crystal & symmetry & case & theory & result & observed \\
\hline
α-sodium aluminum dioxide & - & - & DFT (PBEsol) & unit-cell parameter a 2.873 Å; c-axis length 15.90 Å; theoretical density 3.591 g/cc; average distance from each atom to its closest neighbor 2.039 Å; average distance d_avg from Na to the 6 nearest atoms 2.336 Å & a = 2.868, c = 15.88 Å (α-NaFeO2 type), density 3.61 g/cm³ (α-NaFeO2 type, high-pressure form, synthesised at 110 kbar and 900 C) \\
BaZrO3 (barium zirconium oxide) & I4/mcm & chlorine dopant on an oxygen site (Cl(O)) (site 1 of 2), 1 in 18 & DFT (PBEsol) & unit-cell parameter a 5.927 Å; c-axis length 8.652 Å; average bond length at the dopant site (2 nearest neighbors) 2.497 Å; relative change in volume per atom 3.336 % & - \\
Hf3 N5 Zr2 & R-3m & chlorine dopant on a nitrogen site (Cl(N)) (site 1 of 3), 6.67% Cl & DFT (PBEsol) & unit-cell parameter a 3.224 Å; c-axis length 39.66 Å; average bond length at the dopant site (6 nearest neighbors) 2.533 Å; relative change in volume per atom 3.297 % & - \\
B3NP2 & Imm2 & - & r2SCAN meta-GGA & unit-cell parameter a 3.009 Å; lattice parameter b 9.035 Å; c-axis length 4.244 Å & - \\
Fe3 Mn1 Ni12 & P4/mmm & - & DFT (PBEsol) & unit-cell parameter a 3.496 Å; c-axis length 13.97 Å & - \\
Mg1 O3 Zn2 & P3m1 & - & DFT (PBE) & unit-cell parameter a 3.289 Å; c-axis length 15.72 Å & - \\
Ge1 Pt4 Si1 & C2/m & - & DFT (PBE) & unit-cell parameter a 7.379 Å; lattice parameter b 3.971 Å; c-axis length 7.400 Å; theoretical density 14.80 g/cc; average distance from each atom to its closest neighbor 2.486 Å; β (conventional cell) 114.3 deg & - \\
Bi1 Na3 Se4 & I-43m & - & r2SCAN meta-GGA & unit-cell parameter a 7.528 Å & - \\
TaWS4 & P-6m2 & V substituting for Ta, under +1% of biaxial strain in the (0001) plane, 1 in 4 & PBE+D3(BJ) & unit-cell parameter a 3.260 Å; c-axis length 11.95 Å; average bond length at the dopant site (6 nearest neighbors) 2.397 Å; relative change in volume per atom -0.486 % & - \\
Ge3 Si7 & P1 & - & DFT (PBE) & unit-cell parameter a 3.931 Å; lattice parameter b 5.550 Å; c-axis length 10.39 Å & - \\
Ca1 Cu5 & P6/mmm & sodium dopant on a calcium site (Na(Ca)), 1 in 6 & DFT (PBEsol) & unit-cell parameter a 5.004 Å; c-axis length 3.999 Å; average bond length at the dopant site (18 nearest neighbors) 3.086 Å; relative change in volume per atom -0.559 % & - \\
Ir3 Pa1 & P4/mmm & under +2.4% of biaxial strain in the (001) plane & DFT (PBEsol) & unit-cell parameter a 4.134 Å; c-axis length 3.952 Å & - \\
Al1 As1 Ga2 N2 & P3m1 & - & DFT (PBEsol) & unit-cell parameter a 3.404 Å; c-axis length 8.684 Å & - \\
Sb4Se3Te3 & C2/m & - & DFT (PBE) & unit-cell parameter a 21.20 Å; lattice parameter b 4.199 Å; c-axis length 7.232 Å; theoretical density 5.734 g/cc; average distance from each atom to its closest neighbor 2.898 Å; β (conventional cell) 95.46 deg & - \\
ThHf2O6 & P-31m & N substituting for O, 2.78% N & r2SCAN meta-GGA & unit-cell parameter a 5.450 Å; c-axis length 4.953 Å; average bond length at the dopant site (3 nearest neighbors) 2.245 Å; relative change in volume per atom 0.364 % & - \\
Ga4 Ti5 & P63/mcm & - & DFT (PBEsol) & unit-cell parameter a 7.778 Å; c-axis length 5.331 Å & a = 7.861, c = 5.452 Å (Ga4 Ti5 type) \\
Ge1 O8 Zr3 & I-42m & scandium dopant on a zirconium site (Sc(Zr)) (8-fold site), 1 in 6 & DFT (PBEsol) & unit-cell parameter a 5.003 Å; c-axis length 10.37 Å; average bond length at the dopant site (8 nearest neighbors) 2.214 Å; relative change in volume per atom -0.004 % & - \\
Ge1 Si14 Sn1 & P-42m & arsenic dopant on a silicon site (As(Si)) (site 5 of 5), 1 in 28 & DFT (PBE) & unit-cell parameter a 5.567 Å; c-axis length 11.08 Å; average bond length at the dopant site (4 nearest neighbors) 2.458 Å; relative change in volume per atom 0.198 % & - \\
Ge7 Si1 & P3m1 & - & DFT (PBEsol) & unit-cell parameter a 3.977 Å; c-axis length 13.05 Å & - \\
chalcopyrite CdGeP2 & I-42d & - & r2SCAN meta-GGA & unit-cell parameter a 5.765 Å; c-axis length 10.82 Å & a = 5.74, c = 10.776 Å (chalcopyrite, 298 K) \\
S3 Se1 Sn2 & P1 & - & r2SCAN meta-GGA & unit-cell parameter a 5.936 Å; lattice parameter b 6.031 Å; c-axis length 6.511 Å; theoretical density 3.817 g/cc; average distance from each atom to its closest neighbor 2.434 Å; average distance d_avg from Sn to the 4 nearest atoms 2.445 Å & - \\
HfTi3Si4 & Pm & Al substituting for Si (site 1 of 4), 25% Al & r2SCAN meta-GGA & unit-cell parameter a 5.127 Å; lattice parameter b 3.687 Å; c-axis length 6.705 Å; average bond length at the dopant site (9 nearest neighbors) 2.659 Å; relative change in volume per atom 3.296 % & - \\
Pt1 Se4 Zr1 & - & sheet & DFT (PBE) & unit-cell parameter a 6.497 Å; lattice parameter b 7.215 Å; average distance from each atom to its closest neighbor 2.574 Å; distance between the outermost atomic planes 3.343 Å; average distance d_avg from Zr to the 6 nearest atoms 2.692 Å & - \\
ZrTe5 (zirconium pentatelluride) & Cmcm & - & PBE+D3(BJ) & unit-cell parameter a 3.964 Å; lattice parameter b 14.28 Å; c-axis length 13.51 Å; theoretical density 6.336 g/cc; average distance from each atom to its closest neighbor 2.888 Å; mean interlayer spacing ⟨d⟩ 7.137 Å & a = 3.96, b = 14.5, c = 13.78 Å (powder X-ray diffraction, on the paper's own axes), density 6.079 g/cm³ (298 K, pycnometry) \\
Mo1 Ru1 & P-6m2 & - & DFT (PBE) & unit-cell parameter a 2.770 Å; c-axis length 4.447 Å; theoretical density 11.07 g/cc; average distance from each atom to its closest neighbor 2.739 Å; shortest interatomic contact 2.739 Å & - \\
Ge3 N8 Si3 & R-3m & - & r2SCAN meta-GGA & unit-cell parameter a 5.646 Å; c-axis length 13.82 Å & - \\
Mg1 O2 Zn1 & P4/mmm & under -0.75% of biaxial strain in the (001) plane & DFT (PBEsol) & unit-cell parameter a 2.981 Å; c-axis length 4.263 Å & - \\
NiGe (nickel monogermanide) & - & (001) film, about 12 Å thick & DFT (PBEsol) & unit-cell parameter a 3.429 Å; lattice parameter b 5.323 Å; average distance from each atom to its closest neighbor 2.329 Å; distance between the outermost atomic planes 10.28 Å & - \\
TaNb2CN2 & P3m1 & Bi substituting for Nb (next to 6 N), 25% Bi & DFT (PBE) & unit-cell parameter a 3.055 Å; c-axis length 9.125 Å; average bond length at the dopant site (6 nearest neighbors) 2.837 Å; relative change in volume per atom 10.46 % & - \\
HfTiO4 (hafnium titanate) & - & (100) film, about 8 Å thick & DFT (PBEsol) & unit-cell parameter a 3.885 Å; lattice parameter b 10.04 Å; average distance from each atom to its closest neighbor 1.895 Å; distance between the outermost atomic planes 6.509 Å & - \\
NbVO5 & Cc & N substituting for O (site 3 of 5), 10% N & DFT (PBEsol) & unit-cell parameter a 12.40 Å; lattice parameter b 4.799 Å; c-axis length 5.475 Å; average distance from the dopant site to its nearest neighbor 1.828 Å; relative change in volume per atom 0.996 % & - \\
PtNi2 & Immm & - & DFT (PBEsol) & unit-cell parameter a 2.632 Å; lattice parameter b 3.562 Å; c-axis length 7.739 Å; theoretical density 14.30 g/cc; average distance from each atom to its closest neighbor 2.538 Å; shortest interatomic contact 2.533 Å & - \\